DFT results

| Compound | Space group | System | Theory | Result | expt. |
|---|---|---|---|---|---|
| monoclinic GaTe | - | T/K = 600 | r2SCAN+rVV10 | lattice thermal conductivity (a) 1.1 W/(m K); lattice thermal conductivity (b) 4.6 W/(m K); lattice thermal conductivity (c) 1.3 W/(m K) | - |
| Sc3BO6 | Cmc21 | at 300 K | r²SCAN | lattice thermal conductivity 5.9 W/(m K); isotopically pure lattice thermal conductivity 6.0 W/(m K); lattice thermal conductivity in 100 nm grains 4.4 W/(m K); lattice thermal diffusivity 2.1 mm²/s; isochoric heat capacity 2.80 MJ/(m³ K); heat capacity weighted anharmonic linewidth percent of frequency 1.7 | - |
| Na2BaMg(PO4)2 | P-3 | T/K = 300 | r²SCAN | lattice thermal conductivity (a) 2.1 W/(m K); lattice thermal conductivity (b) 2.1 W/(m K); lattice thermal conductivity (c) 1.7 W/(m K) | - |
| Mg2CdZnO4 | I-42m | at 600 K | r²SCAN | lattice thermal conductivity 9.8 W/(m K); isotopically pure lattice thermal conductivity 10 W/(m K); lattice thermal conductivity in 100 nm grains 6.8 W/(m K); lattice thermal diffusivity 3.3 mm²/s; isochoric heat capacity 3.02 MJ/(m³ K); heat capacity weighted anharmonic linewidth percent of frequency 2.2 | - |
| GdY3V4O16 | C222 | T/K = 600 | r²SCAN | lattice thermal conductivity (a) 4.3 W/(m K); lattice thermal conductivity (b) 3.2 W/(m K); lattice thermal conductivity (c) 3.2 W/(m K) | - |
| polar orthorhombic ZrO2 | - | T/K = 300 | r²SCAN | lattice thermal conductivity (a) 8.2 W/(m K); lattice thermal conductivity (b) 7.8 W/(m K); lattice thermal conductivity (c) 9.7 W/(m K) | ZrO2 (phase not stated): thermal conductivity 2 W/(m K) (typical value), thermal conductivity 2.1 W/(m K) (ceramic, 298 K) |
| Mn3SnO8 | P6_3mc | T/K = 600 | r2SCAN+U | lattice thermal conductivity 12 W/(m K); isotopically pure lattice thermal conductivity 12 W/(m K); lattice thermal conductivity in 100 nm grains 6.8 W/(m K); lattice thermal diffusivity 3.4 mm²/s; isochoric heat capacity 3.42 MJ/(m³ K); heat capacity weighted anharmonic linewidth percent of frequency 1.3 | - |
| SiTe2 | I-42d | T/K = 300 | r2SCAN+rVV10 | lattice thermal conductivity 3.2 W/(m K); isotopically pure lattice thermal conductivity 3.3 W/(m K); lattice thermal conductivity in 100 nm grains 2.3 W/(m K); lattice thermal diffusivity 2.8 mm²/s; isochoric heat capacity 1.15 MJ/(m³ K); heat capacity weighted anharmonic linewidth percent of frequency 0.74 | - |
| Ca2MnAs2 | Ibam | at 300 K | r²SCAN | lattice thermal conductivity 3.3 W/(m K); isotopically pure lattice thermal conductivity 3.3 W/(m K); lattice thermal conductivity in 100 nm grains 2.2 W/(m K); lattice thermal diffusivity 2.0 mm²/s; isochoric heat capacity 1.64 MJ/(m³ K); heat capacity weighted anharmonic linewidth percent of frequency 1.6 | - |
| Ti2Ni2GaBi | I-42d | T/K = 300 | r²SCAN | lattice thermal conductivity 8.6 W/(m K); isotopically pure lattice thermal conductivity 8.8 W/(m K); lattice thermal conductivity in 100 nm grains 4.5 W/(m K); lattice thermal diffusivity 3.8 mm²/s; isochoric heat capacity 2.30 MJ/(m³ K); heat capacity weighted anharmonic linewidth percent of frequency 0.62 | - |
| half-Heusler ScRhTe | - | T/K = 600 | r²SCAN | lattice thermal conductivity 6.2 W/(m K); isotopically pure lattice thermal conductivity 6.3 W/(m K); lattice thermal conductivity in 100 nm grains 4.3 W/(m K); lattice thermal diffusivity 3.1 mm²/s; isochoric heat capacity 1.98 MJ/(m³ K); heat capacity weighted anharmonic linewidth percent of frequency 1.2 | - |
| CrSiTe3 | R-3 | T/K = 300 | r2SCAN+rVV10 | lattice thermal conductivity (a) 16 W/(m K); lattice thermal conductivity (b) 16 W/(m K); lattice thermal conductivity (c) 1.5 W/(m K) | thermal conductivity 3 W/(m K) (in the basal plane, 300 K), thermal conductivity 1.15 W/(m K) (polycrystal, 95% dense, 295 K, laser flash) |